Simulation summary

formula & space group & system & method & remark & result & observed \\
\hline
In4Al3P7 & R3m & - & r²SCAN & - & calculated maximum gap around the Fermi energy 1.424 eV; calculated occupied-unoccupied gap 1.424 eV & - \\
Li2HfTeO6 & R3 & phosphorus substitutional on oxygen (4-fold site), 1/24 substitution & HSE & - & calculated maximum gap around the Fermi energy 2.254 eV; calculated occupied-unoccupied gap 2.254 eV; total spin moment m_s of the cell 1 μB; maximum spin magnetic moment on a single atom 0.451 μB & undoped Li2HfTeO6 (R3): band gap = 3.98 eV (powder) \\
Sr2CaSnTe4 & P2/m & bismuth substitutional on tin, 1/4 substitution & rev-vdW-DF2 & - & calculated maximum gap around the Fermi energy 1.473 eV; calculated occupied-unoccupied gap 0.000 eV & - \\
InNbO4 & P2/c & lanthanum substitutional on niobium, 1/4 substitution & DD-r2SCANH & - & calculated maximum gap around the Fermi energy 3.319 eV; calculated occupied-unoccupied gap 0.000 eV; total spin moment m_s of the cell 2 μB; maximum spin magnetic moment on a single atom 0.423 μB & - \\
TiSn2Pt2Se10 & - & neutral selenium-site vacancy (next to 1 Sn and 2 Ti) in a sheet, simulation box of 30 atoms & HSE12+SOC & - & calculated maximum gap around the Fermi energy 0.657 eV; calculated occupied-unoccupied gap 0.538 eV & - \\
SnBiSbTe4 & - & germanium substitutional on bismuth in a sheet, 1/4 substitution & GGA-PBEsol & - & calculated maximum gap around the Fermi energy 0.623 eV; calculated occupied-unoccupied gap 0.000 eV & - \\
SnS & P21/m & neutral sulfur-site vacancy, simulation box of 32 atoms & HSE & - & calculated maximum gap around the Fermi energy 0.792 eV; calculated occupied-unoccupied gap 0.792 eV & undoped SnS (orthorhombic distorted rocksalt): band gap = 1.1 eV \\
wolframite-type InVO4 & P2/c & germanium substitutional on indium, 1/4 substitution & HSE & - & calculated maximum gap around the Fermi energy 2.688 eV; calculated occupied-unoccupied gap 2.688 eV; total spin moment m_s of the cell 1 μB; maximum spin magnetic moment on a single atom 0.833 μB & - \\
CsRbTe & P4/nmm & antimony substitutional on tellurium, 1/8 substitution & r2SCAN+D4 & doubtful: the run may have ended in a false, metastable or unconverged electronic or spin state & calculated maximum gap around the Fermi energy 1.367 eV; calculated occupied-unoccupied gap 0.000 eV & - \\
alpha-Bi2Se3 & - & antimony substitutional on bismuth, 1/14 substitution & r²SCAN & - & calculated maximum gap around the Fermi energy 0.625 eV; calculated occupied-unoccupied gap 0.625 eV & undoped Bi2Se3 (R-3m): band gap = 0.3 eV (298 K) \\
cuprite Cu2O & - & - & HSE & - & calculated maximum gap around the Fermi energy 2.072 eV; calculated occupied-unoccupied gap 2.072 eV & band gap = 2.0 eV (cuprite) \\
ordered Mg0.5Zn0.5O & I-42d & lithium substitutional on zinc, +0.75% equibiaxial strain parallel to (001), Li doping level 12.5% & GGA-PBEsol & doubtful: the moment doesn't fit the electron count, so bands are partly filled on this k-mesh & calculated maximum gap around the Fermi energy 2.163 eV; calculated occupied-unoccupied gap 0.000 eV & Mg0.5Zn0.5O (alloy): band gap = 4.5 eV (film) \\